First-principles data

| compound | space group | theory | average volume per atom [Å^3/atom] | observed |
|---|---|---|---|---|
| Sc2O3 (scandium oxide) | Pbcn, orthorhombic | MACE-MPA-0 (machine-learned potential) | 11.5 | Sc2O3 (Ia-3): volume = 11.92 Å³/atom (diffraction) |
| Fe4Ni3PdB8 | Cm | MACE-MPA-0 (machine-learned potential) | 8.2 | - |
| WMo2AlN4 | Cm | PET-OMat-S (machine-learned potential) | 12.3 | - |
| cubic cesium lead chloride | Pm-3m, cubic | DFT-LDA | 33.9 | volume = 35.22 Å³/atom (diffraction) |
| TiMo | Cmmm, orthorhombic | SevenNet-0 (machine-learned potential) | 16.1 | - |
| cubic rubidium cadmium chloride | - | DFT (PBE) | 29.3 | RbCdCl3 (Pnma): volume = 26.90 Å³/atom (diffraction) |
| chalcopyrite zinc tin phosphide | I-42d, tetragonal | rev-vdW-DF2 | 23.4 | - |
| ordered Al0.75Ga0.25Sb0.25As0.75 | R3m, rhombohedral | GFN1-xTB (tight binding) | 23.2 | - |
| ScAlIn2O6 | R3, rhombohedral | PW91 | 11.7 | - |
| YScIn4Al2N8 | Fmm2, orthorhombic | DFT (r2SCAN) | 11.7 | - |
| Ta3VNb2N6 | P31m, trigonal | DFT (PBE) | 11.3 | - |
| Mn3Ir | P6_3/mmc, hexagonal | DFT (PBE) | 11.7 | - |
| Hf3SnZr4S16 | C2/m, monoclinic | PET-MAD-S 1.6+D3(BJ) (machine-learned potential) | 22.7 | - |
| monoclinic LiYO2 | - | DFT (PBEsol) | 12.8 | volume = 12.87 Å³/atom (diffraction) |
| WP2 (tungsten diphosphide) | Cmc2_1, orthorhombic | DFT (PBE) | 14.9 | volume = 14.64 Å³/atom (diffraction) |
| Li6VPO8 | Pm | PET-OMat-S (machine-learned potential) | 10.4 | - |
| HfZrSn2S8 | C222 | DFT (PBE) | 26.3 | - |
| GaBP2 | R3m, rhombohedral | MACE-MPA-0 (machine-learned potential) | 15.8 | - |
| WS3 (tungsten trisulfide) | Pm-3m, cubic | DFT (PBEsol) | 25.0 | - |
| Cd3Hg2S3Se2 | R3m | Stillinger-Weber (force field) | 26.1 | - |
| TeSe11 | C2, monoclinic | r2SCAN+rVV10 | 27.5 | - |
| WMoN | P2/m | PET-OMat-S (machine-learned potential) | 12.1 | - |
| ScIn3Si4O14 | C2, monoclinic | DFT (PBEsol) | 11.9 | - |
| InSb3Se3Te3 | Cm | MACE-MPA-0+D3(BJ) (machine-learned potential) | 28.5 | - |
| TaRuO4 | Pmmm, orthorhombic | SevenNet-0 (machine-learned potential) | 11.5 | - |
| PbTiCl6 | R3, rhombohedral | PET-MAD-S 1.6+D3(BJ) (machine-learned potential) | 27.6 | - |
| ScAl3O6 | R3, rhombohedral | SevenNet-l3i5 (machine-learned potential) | 9.5 | - |
| HfZr2NbTi4Si8 | Pmm2 | PET-OMat-S (machine-learned potential) | 16.2 | - |
| AlIn2Ga3As6 | P31m | PET-MAD-S 1.6 (machine-learned potential) | 24.7 | - |
| ordered Cs0.6K0.4Cl | P4/mmm, tetragonal | PET-OMat-S (machine-learned potential) | 33.7 | - |
| ZnSnO3 (zinc metastannate) | C2/m, monoclinic | PET-MAD-S 1.6 (machine-learned potential) | 12.2 | - |
| TlInF6 | R-3 | PW91 | 16.5 | - |